Computed values

optB86b-vdW predicts that the (110) surface of MgSc2Zn (P4/mmm) (9.4 Å film) has a work function φ of 3.78 eV.
HSE06 gives the ZrNaS2(11-20) surface (R-3m) (9.1 Å film) a work function φ of 3.05 eV.
MGGAC gives the Bi2SnBa2(100) surface (P4/mbm) (16.8 Å film) a work function φ of 3.10 eV.
r2SCAN+SOC predicts that the Zn2WTi5(100) surface (I4/mmm) (4.5 Å film) has a work function φ of 4.27 eV.
r²SCAN predicts that the Zn2PtTa(110) surface (P4mm) (8.0 Å film) has a work function φ of 4.54 eV.
r²SCAN predicts that the Ag2PO4(001) surface (Fddd) (5.9 Å film) has a work function φ of 7.35 eV.
LDA gives the Cu3Ca2(11-20) surface (P-3m1) (8.2 Å film) a work function φ of 3.52 eV.
r²SCAN predicts that the MnP-type IrSi(110) surface (9.8 Å film) has a work function φ of 4.92 eV. When IrSi (Pnma) is measured, the work function is 5.08 eV (photoemission in UHV).
LDA predicts that the Sn6PdPt2(10-10) surface (P-3m1) (15.7 Å film) has a work function φ of 4.60 eV.
HSE06 gives a (110) slab of AgPt (about 8 Å thick ({100} on the underlying cubic axes), with Au for the outermost Ag) a work function φ of 5.31 eV.
GGA-PBEsol gives the AlZnBaSi2(100) surface (I-4m2) (6.7 Å film) a work function φ of 3.49 eV.
r2SCAN+SOC predicts that the In3Te(11-20) surface (R-3m) (8.2 Å film) has a work function φ of 4.00 eV.
GGA-PBEsol predicts that the Ca4Sr3Ba2(100) surface (C2/m) (8.3 Å film) has a work function φ of 2.60 eV.
r²SCAN gives the Ag2Zr(100) surface (I4/mmm) (5.3 Å film) a work function φ of 3.98 eV.
HISS gives the (010) surface of Sr2Cu (Pnma) (8.6 Å film) a work function φ of 2.71 eV.
HSE12 gives the Ge3SiC4(010) surface (Cm) (9.8 Å film) (remark: doubtful) a work function φ of 4.81 eV.
r2SCAN+D3(BJ)-ATM gives the Sn4Ti7(10-11) surface (R-3m) (4.8 Å film) a work function φ of 4.02 eV.
r²SCAN gives the Al3RhCa2(10-10) surface (P63/mmc) (9.6 Å film) a work function φ of 2.92 eV.
GGA-PBEsol predicts that the (110) surface of Hf4MnFe3 (P4/mmm) (8.8 Å film) has a work function φ of 4.38 eV.
optB88-vdW predicts that a (010) slab of Al2GaNiPd2Hf3 (about 12 Å thick ({10-10} on the underlying hexagonal axes), with Au for the outermost Pd) has a work function φ of 4.50 eV.
HSE06 gives the AlZnPd2Sr(100) surface (I-4m2) (6.3 Å film) a work function φ of 3.65 eV.
HSE06 gives a (110) slab of AuSn (about 15 Å thick, with In for the outermost Sn) a work function φ of 4.29 eV.
r²SCAN predicts that the PdMoTa2(110) surface (P4/mmm) (9.1 Å film) has a work function φ of 4.58 eV.
BLYP gives a (100) film of ScGeTe (about 10 Å thick (on the ordered crystal's own axes), with Se for the outermost Te) a work function φ of 3.88 eV.